With PET-MAD-S 1.6 (machine-learned potential), we obtain for orthorhombic Li2CsCl3 (Immm) a ΔHf of -2.15 eV/atom.

With r2SCAN, we obtain for monoclinic Sc4AsSb2Bi (P2/m) ((001) biaxial strain, ε = -2.4%) a lowest Γ-point phonon frequency excluding acoustic modes (imaginary reported as negative) of 71.81 cm⁻¹.

With DD-RSH-CAM, we obtain for trigonal Ba2CaS3 (P-3m1) a theoretical band-gap energy of 3.63 eV.

With HSE06, we obtain for orthorhombic ReNbB2 (Amm2) a transverse acoustic velocity vT in polycrystalline form of 4.051 km/s and a Debye temperature from elastic constants of 612.7 K.

Calculations on hexagonal Li6AsP (P-6m2) with r²SCAN+SOC yield a theoretical band-gap energy of 0.98 eV.

Calculations on cubic MgY3N (Pm-3m) (+3% biaxial strain in (001), no Poisson relaxation) with rMGGAC (remark: doubtful: the average over energy may be far from the value at the Fermi level itself, and can even change the other way) yield a density of states N(E) averaged over approximately EF ± 0.2 eV of 0.570 states/eV per atom.

With PET-OMAD-S+D3(BJ) (machine-learned potential), we obtain for monoclinic SrCaBi4O8 (Cm) (remark: without LO-TO splitting) an ω_max(Γ) of 652 cm⁻¹.

With HSE06, we obtain for orthorhombic Cr2SnGe3 (Amm2) a ΔHf of 0.54 eV/atom.

With PBEsol, we obtain for Al3P2As (I-4m2) a lowest Γ-point phonon frequency excluding acoustic modes (imaginary reported as negative) of 101.8 cm⁻¹, a mean electronic dielectric constant ε∞ of 8.741 and a n_avg (long-wavelength limit, mean over directions) of 2.957.

With LDA, we obtain for monoclinic tantalum pentoxide (C2/m) (external pressure of 12 GPa) a V/N of 12.6 Å³ per atom. In experiments on Ta2O5 (Pmmm) at ambient pressure, the volume is 12.73 Å³/atom (diffraction).

Calculations on C40 chromium disilicide ((0001) biaxial strain, ε = -3%) with HSE06 yield a unit-cell parameter a of 4.220 angstrom, a lattice constant c of 6.383 angstrom, a theoretical density of 5.474 g/cc, a mean NN distance of 2.429 angstrom, a distance from silicon to the closest atom in its first coordination shell of 2.427 angstrom and a largest Si–ligand distance in the first coordination shell of 2.453 angstrom. In the lab, unstrained CrSi2 (C40 type, P6222) shows a = 4.431 Å (298 K). In the lab, unstrained CrSi2 (P6222) shows a density of 5 g/cm³ (300 K).

Calculations on monoclinic RbLiCd3O4 (Cm) (-0.5% [010] uniaxial strain) with evGW0@r²SCAN yield a theoretical band-gap energy of 1.99 eV.

Calculations on Ca2PdAu (Fm-3m) (-1% biaxial strain in the (110) plane) with HSE06 yield a lowest Γ-point phonon frequency excluding acoustic modes (imaginary reported as negative) of 47.28 cm⁻¹.

Calculations on TiAs2O6F2 (P-3) with BEEF-vdW yield a V/N of 15.0 Å³ per atom.

Calculations on tetragonal Ga2Se5 (I4/m) with r2SCAN yield a lowest Γ-point phonon frequency excluding acoustic modes (imaginary reported as negative) of 93.29 cm⁻¹, a lattice thermal conductivity at room temperature, averaged over x, y and z of 2.877 W/(m·K), a κL (⊥ c, 300 K) of 2.208 W/(m·K), a κph ∥ c at room temperature of 4.215 W/(m·K) and a mean κ_lat of the monoisotopic crystal at room temperature of 2.913 W/(m·K).

With PBEsol, we obtain for ScTiAu2 (P4/mmm) an ωp (basal plane) of 4.867 eV, a Drude ħω_p (c-axis component) of 3.290 eV, a direction-averaged ρλ of 9.727 10⁻¹⁶ Ω m², a bulk resistivity × MFP, basal plane of 8.177 10⁻¹⁶ Ω m², a ρ0 × λ (∥ c) of 15.67 10⁻¹⁶ Ω m² and a Hill-averaged Poisson ratio of 0.379.

Calculations on In3AlS6 (Cm) (+2.4% shear strain between [100] and [010]) with r²SCAN+D3(BJ) (remark: doubtful: the cells may differ in a second way, such as a distortion that only some of them made, so their differences needn't come from the stated change) yield a strain energy of 0.183 meV atom⁻¹ and a shear stress τ of 0.553 GPa.

With HSE06, we obtain for hexagonal Ta4SnC2As (P-6m2) a ΔHf of -0.59 eV/atom.

Calculations on rhombohedral ScInS2 (R-3m) with r2SCAN yield a V/N of 22.7 Å³ per atom.

Calculations on delta-GaSe (P63mc) (-1% uniaxial strain along [1-100]) with r²SCAN0 yield a theoretical band-gap energy of 2.71 eV. Experiment gives GaSe (P63mc) a band gap of 3.5 eV (film, 1 layer, 77 K, scanning tunnelling spectroscopy).

With PBEsol, we obtain for triclinic Cu2BiAlOSe3 (P1) (remark: doubtful: it relaxed to a cell whose proportions differ from the given one's by over 8%) a K0 of 70 GPa.

Calculations on VMo (Pm-3m) with RPA@r²SCAN yield a ΔHf of -0.10 eV/atom.

With HSE12s, we obtain for tetragonal MgSc2SnN4 (I-42m) a theoretical band-gap energy of 3.39 eV.

Calculations on orthorhombic HfVTi2N4 (Pmmm) with r2SCAN yield a theoretical density of 7.993 g/cc, a mean NN distance of 2.106 angstrom, a unit-cell parameter a of 3.041 angstrom, a b-axis lattice constant of 4.296 angstrom, a lattice constant c of 6.061 angstrom and an average of the 6 shortest interatomic distances from the V site of 2.125 angstrom.

With r²SCAN+rVV10, we obtain for rhombohedral Nb3W3AlSn (R3) a density of states N(E) averaged over approximately EF ± 0.2 eV of 0.479 states/eV per atom.

With r2SCAN, we obtain for orthorhombic V3CrW2 (Amm2) a theoretical density of 11.54 g/cc, a mean NN distance of 2.587 angstrom, a unit-cell parameter a of 4.260 angstrom, a b-axis lattice constant of 4.278 angstrom, a lattice constant c of 9.041 angstrom and an average distance from V to its 8 nearest neighbors of 2.608 angstrom.

With PBEsol, we obtain for cubic W6IrAl (Pm-3) a lowest Γ-point phonon frequency excluding acoustic modes (imaginary reported as negative) of 108.3 cm⁻¹, an electron-phonon coupling strength λ of 0.729 and an electron mean free path at room temperature of 2.701 nm.

Calculations on defect chalcopyrite manganese gallium selenide with HSE06 yield a lowest Γ-point phonon frequency excluding acoustic modes (imaginary reported as negative) of 74.69 cm⁻¹.

Calculations on Ag3In2GaO6 (C2/m) with CAM-B3LYP yield a theoretical band-gap energy of 4.79 eV.

Calculations on monoclinic BiSbIn2S6 (Pm) with PET-OMat-S (machine-learned potential) yield a ΔHf of -0.42 eV/atom.

Calculations on tetragonal CsSrH2F (P4/mmm) (external pressure of 0.5 GPa) with LDA yield a V/N of 20.4 Å³ per atom.

With HSE06, we obtain for cubic VW (Fd-3m) ((111) biaxial strain, ε = -0.75%) a theoretical band-gap energy of 0.00 eV.